DFT results

PbZnCdSn2S5 (I4mm, No. 107) was studied in GGA-PBE, where its density of states at the Fermi level equals 0.021 states/eV per atom.
Zn2SeTe (R3m) (+3% uniaxial strain along [0001]) was studied in GGA-PBEsol, where its volume equals 25.5 Å³/atom.
PAsO4 (Pnma, No. 62) (-2.4% biaxial strain parallel to (001), zero out-of-plane strain) was studied in r2SCAN+rVV10, where its electron effective mass equals 1.13 m_e.
SrLaGaO4 (I4mm) (-1.5% biaxial strain in the (110) plane) was studied in vdW-DF-cx, where its calculated band gap equals 3.37 eV.
Within r²SCAN, tetragonal SrZrO3 (-3% [110] uniaxial strain) is found to have a volume of 13.7 Å³/atom. Experiment gives unstrained SrZrO3 (Pnma) a volume of 13.79 Å³/atom (diffraction).
Within GGA-PBE, RbPb2PBr2 (P-6m2, No. 187) (-1% (0001) biaxial strain) is found to have a strain normal to the (0001) plane of 0.636 %.
Al2SeS (P-6m2) (on the lattice of Ga2SeS) was studied in GW (G0W0@PBE), where its calculated smallest direct gap equals 3.212 eV.
In6GaSbAs6 (R3m) (at 1 GPa) was studied in GGA-PBEsol, where its volume equals 27.8 Å³/atom.
Fe3NiSb4 (P2/m, No. 10) was studied in GGA-PBEsol (remark: doubtful), where its density of states within about 0.2 eV of the Fermi level equals 0.834 states/eV per atom, its spin polarisation near the Fermi level equals -2.65 % and its largest spin moment on one atom equals 1.435 μB.
Within DFT-LDA, Li2AuAgSn2 (P-6m2) (-2% biaxial strain in the (0001) plane) is found to have a strain normal to the (0001) plane of 0.766 %.
Within revPBE+D3(BJ), In2Ge2O7 (Fd-3m) (at 1.5 GPa) is found to have a volume of 10.8 Å³/atom. Measurements on In2Ge2O7 (C2/m) at ambient pressure find a volume of 12.73 Å³/atom (300 K, diffraction).
Within MACE-MPA-0+D3(BJ) (machine-learned potential), Pb2ZrHfO6 (Pm, No. 6) is found to have an energy relative to the Pmm2 structure of -4.88 meV/atom.